First-principles data

Measurements on AgGaTe2 (I-42d) at ambient pressure find a band gap of 1.15 eV. Calculations on AgGaTe$_2$ (I-42d) (pressurized to 0.5 GPa) with r2SCAN yield a calculated smallest direct gap of 0.752 eV. When SrTiO3 (Pm-3m) is measured, the band gap is 3.24 eV (powder, diffuse reflectance). Calculations on cubic SrTiO$_3$ with HSE06 yield a calculated band gap of 3.33 eV. With r2SCAN, we obtain for ZrSiC$_2$ (P3m1) a harmonic average of the effective mass of holes over crystal directions of 0.344 m0. Calculations on SrTi$_3$O$_7$ (P2$_1$/m) (+2% axial strain along [100] at fixed cross-section) with MACE-MPA-0 (machine-learned potential) yield a ΔE vs. the undeformed cell of 2.167 meV atom⁻¹ and a uniaxial stress (+ tensile, − compressive) of 2.621 GPa. With HSE06, we obtain for NiPtCu$_3$ (Imm2) a density of electronic states g(E) within roughly 0.2 eV on either side of the Fermi level of 0.398 states/eV per atom. With MACE-MPA-0 (machine-learned potential), we obtain for USn (R-3m) a softest optical mode frequency at q = 0 (negative if unstable) of 71.92 cm^-1. In experiments on unstrained Cu2GeSe3 (diamond type), the band gap is 0.8 eV. Calculations on Cu$_2$GeSe$_3$ (Cmc2$_1$) (biaxial ε$_∥$ = -1.5%, (010) plane) with revTPSS (remark: doubtful: the gap is so narrow that the bands may be crossed or inverted) yield a calculated band gap of 0.11 eV. Calculations on Cu6ZnGa (P-6m2) with r2SCAN yield a lattice parameter a of 5.144 angstrom, a cell length c of 4.203 angstrom, a density ρ of 8.903 g cm⁻³ and a mean nearest-neighbour (NN) spacing of 2.556 angstrom. With SOGGA, we obtain for InSbS$_2$ (C2/m) an enthalpy of formation of -0.36 eV/atom. With LDA, we obtain for Fe$_4$Pt (I4/m) (parallel (FM) spin order) a max. atomic spin moment m$_s$ of 2.540 Bohr magnetons. With PBEsol, we obtain for Ag2HgSiSeTe3 (Cm) (remark: doubtful: the gap is so narrow that the bands may be crossed or inverted) a calculated smallest direct gap of 0.103 eV. Calculations on Al$_5$N$_2$PAs$_2$ (R3m) with OFR2 (remark: doubtful: it includes the strain energy of another functional's geometry) yield an enthalpy of formation of -0.58 eV/atom. Calculations on ilmenite-type ZnSiO$_3$ with PET-OMat-S (machine-learned potential) yield a shear modulus (VRH average) of 60.14 GPa, a VRH Young's modulus of 162.5 GPa, a second-order elastic constant C$_{11}$ of 400.1 GPa, a second-order elastic constant C$_{12}$ of 147.0 GPa, a second-order elastic constant C$_{13}$ of 79.96 GPa and a second-order elastic constant C$_{33}$ of 271.4 GPa. Calculations on ScInPbBr$_6$ (P312) with PBEsol yield an enthalpy of formation of -1.34 eV/atom. Calculations on CuCoSe$_2$ (P-4m2) with LDA (remark: not the ground state) yield a density of electronic states g(E) within roughly 0.2 eV on either side of the Fermi level of 1.077 states/eV per atom, a Fermi velocity averaged over the Fermi surface of 2.489 10⁵ m/s, a spin polarisation of the electronic states near the Fermi level of -33.19 % and a max. atomic spin moment m$_s$ of 1.590 Bohr magnetons. Calculations on ZrClI3 (P63mc) with HSE06+D3 yield a calculated smallest direct gap of 3.720 eV. Measurements on unstrained PuSb (Fm-3m) find a saturation moment per atom of 0.34 μB (single crystal, 5 K, SQUID magnetization). Calculations on B1 PuSb (biaxial ε$_∥$ = +1.5%, (001) plane) with HSE06 yield a total magnetic moment per atom of 2.49 Bohr magnetons per atom. Calculations on Rb2ZnGeSe4 (P4/nbm) with PBEsol yield an enthalpy of formation of -0.78 eV/atom. With HSE06, we obtain for RbInI$_4$O$_{12}$ (C2) (biaxial ε$_∥$ = -0.5%, (001) plane) a calculated band gap of 4.55 eV. With TASK, we obtain for Ba$_2$CoPO$_6$ (Fm-3m) (magnetic moments reversed on every other (111) plane) a total magnetic moment per atom of 0.00 Bohr magnetons per atom. With LDA, we obtain for Pb5Ge6C (Pm) a calculated band gap of 0.00 eV. With r2SCAN, we obtain for TaIrNi$_2$ (P4/mmm) (with the lattice vectors of TaCoNi$_2$) a total magnetic moment per atom of 0.00 Bohr magnetons per atom. With PBEsol+DMFT, we obtain for FeNiAl$_2$ (P4/mmm) a long-time d-shell moment in the paramagnet (maximum over sites) of 0.263 Bohr magnetons, a maximum instantaneous local moment of a d shell of 1.620 Bohr magnetons and a quasi-particle mass in units of the bare band mass of 1.353. Calculations on U2Co3Si (P63/mmc) (+2.4% biaxial strain in the (0001) plane) with BEEF-vdW yield a calculated band gap of 0.00 eV. With SCAN, we obtain for CaCrO2 (P4/mmm) (on the lattice of CaCuO2) a density of electronic states g(E) within roughly 0.2 eV on either side of the Fermi level of 0.359 states/eV per atom, a Fermi velocity averaged over the Fermi surface of 3.006 10⁵ m/s, a spin polarisation of the electronic states near the Fermi level of 61.07 % and a max. atomic spin moment m$_s$ of 2.867 Bohr magnetons. With r2SCAN, we obtain for Cs$_2$YScSe$_4$ (P-3m1) (biaxial ε$_∥$ = +2.4%, (11-20) plane) a volume per atom of 32.0 Å^3/atom. With HSE06+D3(BJ), we obtain for C$_9$H$_6$FeO$_8$ (P-1) (pressurized to 1 GPa) a softest optical mode frequency at q = 0 (negative if unstable) of 41.94 cm^-1. Calculations on TiPt$_2$Al$_5$ (I4/mmm) with HSE06 yield a bulk elastic modulus of 135 GPa. With PBEsol, we obtain for Sc6MgZnO2 (Fm-3m) a density of electronic states g(E) within roughly 0.2 eV on either side of the Fermi level of 0.474 states/eV per atom. Calculations on In$_2$B$_4$PSb$_5$ (P3m1) with vdW-DF-cx yield a density of electronic states g(E) within roughly 0.4 eV on either side of the Fermi level of 0.308 states/eV per atom. With r2SCAN, we obtain for Ti$_2$MoSn (P4$_2$/mmc) an enthalpy of formation of -0.22 eV/atom. Calculations on Ga$_4$InAlAu$_2$La$_2$ (Pmm2, No. 25) with PBEsol yield a volume per atom of 20.8 Å^3/atom.